With GGA-PBEsol, we obtain for aluminium arsenate (P1) a ΔH_f of -1.87 eV per atom. In experiments on AlAsO4 (P3121), the formation enthalpy is -1431.1 kJ/mol, or -2.4721 eV/atom (298.15 K). With GGA-PBEsol, we obtain for K4HgP2 (R-3m) (-0.5% biaxial strain in the (11-20) plane) (remark: doubtful) a directionally averaged hole effective mass (harmonic mean) of 2.212 m_0. With TPSS, we obtain for FeAlSi2 (Cmcm) (+4.5% uniaxial strain along [001], other dimensions held) a density of states N(E) averaged over approximately E_F ± 0.2 eV of 0.374 states/eV per atom. Calculations on aluminium niobate (Cmcm) with GGA-PBEsol yield a θ_D from elastic constants of 500.5 K. Calculations on MnAg6Pt2 (Immm) (no spin) with vdW-DF2 yield a density of states N(E) averaged over approximately E_F ± 0.4 eV of 1.180 states/eV per atom. With HSE06+D3, we obtain for C7H4BrNS (P21) (remark: doubtful) a directionally averaged hole effective mass (harmonic mean) of 4.736 m_0. With GGA-PBEsol, we obtain for ordered Ga0.2Al0.8N (I-4) (+1% uniaxial strain along [110]) a lowest zone-center optical phonon frequency (negative if imaginary) of 245.2 cm⁻¹, a relative permittivity ε_r (electronic contribution, averaged over directions) of 4.851 and a polarization-averaged long-wavelength refractive index of 2.203. Calculations on ZrPdCuIn (P4/nmm) with r²SCAN yield a crystal density of 9.137 g/cc and a mean NN distance of 2.790 Å. Calculations on C13H10N4O5 (C2) (at 1.5 GPa) with PET-MAD-S 1.6+D3(BJ) (machine-learned potential) yield a mean atomic volume of 8.9 Å³/atom. When C13H10N4O5 (C2) at ambient pressure is measured, the volume is 9.89 Å³/atom (120 K, diffraction). With GGA-PBEsol, we obtain for PdCo2Si4 (R-3m) a density of states N(E) averaged over approximately E_F ± 0.2 eV of 0.453 states/eV per atom. With PET-OMat-S (machine-learned potential), we obtain for BaLi4P2 (R-3m) (remark: without LO-TO splitting) a highest Γ-point phonon frequency of 416 cm⁻¹. Calculations on Pd2Fe3Co2 (Imm2) with r²SCAN (remark: doubtful: it relaxed to a cell whose proportions differ from the given one's by over 8%) yield a net magnetic moment μ of 1.93 μB/atom.